monoclinic SnPbSi2Ge4 (#6) by PBE → volumetric mass density 5.261 g/cm³, nearest-neighbor distance averaged over all atoms 2.501 Å, lattice constant a 7.286 Å, lattice parameter b 4.202 Å, lattice parameter c 7.350 Å, conventional unit-cell parameter β 109.4 deg
GaS (R-3m), sheet, 2 layers by HSE06@PBE → valence band maximum below the vacuum level 6.4 eV [experimental value: GaS (P63/mmc): ionisation energy = 6.5 eV]
monoclinic Nb3WO8 (#12) by r2SCAN → lattice constant a 9.915 Å, lattice parameter b 5.662 Å, lattice parameter c 4.951 Å, volumetric mass density 7.055 g/cm³, nearest-neighbor distance averaged over all atoms 1.996 Å, conventional unit-cell parameter β 90.20 deg
tetragonal nickel(II) selenide (#129), sheet, 3 monolayers by PBE+D3(BJ) → nearest-neighbor distance averaged over all atoms 2.353 Å, distance between the outermost atomic planes 13.34 Å, average layer spacing d_avg 5.157 Å
orthorhombic ordered SnS0.5Se0.5 (#31), (1 0 0) surface, film 6.2 angstroms in thickness by PBE → conduction band minimum below the vacuum level 4.3 eV
phenacite-type germanium(IV) nitride, (0001) surface, film 7.8 angstroms in thickness by PBE+D3(BJ) → conduction band minimum below the vacuum level 5.3 eV
orthorhombic PbGa2O4 (#40) by LDA (remark: doubtful: it includes the strain energy of another functional's geometry) → formation energy from the elements -1.8 eV per atom
rhombohedral YInP2 (#166), (11-20) surface, film 8.0 angstroms in thickness by PET-OMat-S (machine-learned potential) → surface energy per unit area 0.8 J/m²
trigonal ScGe2SbS5 (#156) by LDA (remark: doubtful) → electron effective mass 0.79 m₀
triclinic HfSn3S5Se2Te (#1) by PET-MAD-S 1.6 (machine-learned potential) → polycrystalline shear modulus in the Voigt-Reuss-Hill approximation 22.91 GPa, VRH-averaged elastic modulus E 58.01 GPa, ω_max(Γ) of the simulation cell 315.6 cm-1, mixing energy relative to Sn4S5Se2Te and Hf4S5Se2Te in the Cm structure 22.27 meV/atom
tetragonal tin monophosphide, (1 0 0) surface, film 5.8 angstroms in thickness by PBE → surface energy per unit area 0.6 J/m²
In2NAs (P3m1) by AM05 (remark: doubtful: it includes the strain energy of another functional's geometry) → formation energy from the elements 0.2 eV per atom
hexagonal Ir2RhCo9 (#189) by RPBE → computed electronic band gap 0.0 eV
rhombohedral scandium(III) chloride (#148), sheet, 4 monolayers by PBE+D3(BJ) → directionally averaged hole effective mass (harmonic mean) 5.357 m₀
LiGe (I41/amd), (001) surface, 5.7 Å film by PBE (remark: doubtful: it includes the strain energy of another functional's geometry) → surface energy per unit area 0.4 J/m²
trigonal PbSb4Te7 (#164), V_Sb^× (site 2 of 2), 36 atoms per supercell, pure elements as reference by PBEsol (remark: doubtful: it includes the strain energy of another functional's geometry) → formation enthalpy 2.2 eV
tetragonal PbSnSe2 (#129), (1 0 0) surface, film 4.3 angstroms in thickness by HSE06 → computed minimum vertical band gap 2.002 eV
In3Al2P4Sb (Cm) by PET-OMat-S+D3(BJ) (machine-learned potential) (remark: without LO-TO splitting) → highest phonon wavenumber at q = 0 (without LO–TO splitting) 426 cm-1
TiCuAl (P3m1) by PBE → average volume per atom 15 Å3/atom
Ta5As4 (I4/m), (110) surface, 13.8 Å film by PBE → DOS within ~0.2 eV of E_F 0.429 states/eV per atom
MgZnO2 (P4/mmm) by PBEsol → computed minimum vertical band gap 2.879 eV [experimental value: MgZnO2 (alloy, P63mc): band gap = 4.5 eV (film)]
monoclinic W6C5 (#12) by MACE-MPA-0 (machine-learned potential) → average volume per atom 11 Å3/atom
trigonal NiCuSb2 (#164), (10-10) surface, film 7.0 angstroms in thickness by r2SCAN → surface energy per unit area 0.7 J/m²
YAlO3 (R32), Ca substituting for Y, 1 in 8 by r2SCAN → lattice constant a 5.358 Å, lattice parameter c 13.68 Å, mean distance between the dopant and its 6 nearest neighbours 2.364 Å, relative change in volume per atom -0.196 %
tetragonal Rb2CaH4 (#139) by PET-MAD-S 1.6 (machine-learned potential) → formation energy from the elements -0.4 eV per atom
θ-TaN (P-6m2), (11-20) surface, 5.8 Å film by PBEsol → DOS within ~0.2 eV of E_F 0.562 states/eV per atom
rhombohedral Pb2HfTiO6 (#160) by HSE06 → computed electronic band gap 4.1 eV
rutile stannic oxide (#136), (1 0 0) surface, film 12.0 angstroms in thickness by HSE06@PBE → computed minimum vertical band gap 2.863 eV [experimental value: bulk SnO2 (rutile, P42/mnm): band gap = 3.7 eV (0 K)]
rhombohedral AlBNSb (#160) by PET-OMat-S (machine-learned potential) → average volume per atom 15 Å3/atom
monoclinic ordered MoS1.5Se0.5 (#8) by rev-vdW-DF2 (remark: doubtful) → electron effective mass 0.63 m₀
HfZrNb2O8 (P-4m2), H substituting for O (site 1 of 4), 12.5% H by PBE → lattice parameter c 10.23 Å, mean distance between the dopant and its 2 nearest neighbours 2.042 Å, relative change in volume per atom -2.173 %
trigonal ordered ZnSe0.5Te0.5 (#156), (11-20) surface, film 8.3 angstroms in thickness by PBE+D3 → valence band maximum below the vacuum level 5.5 eV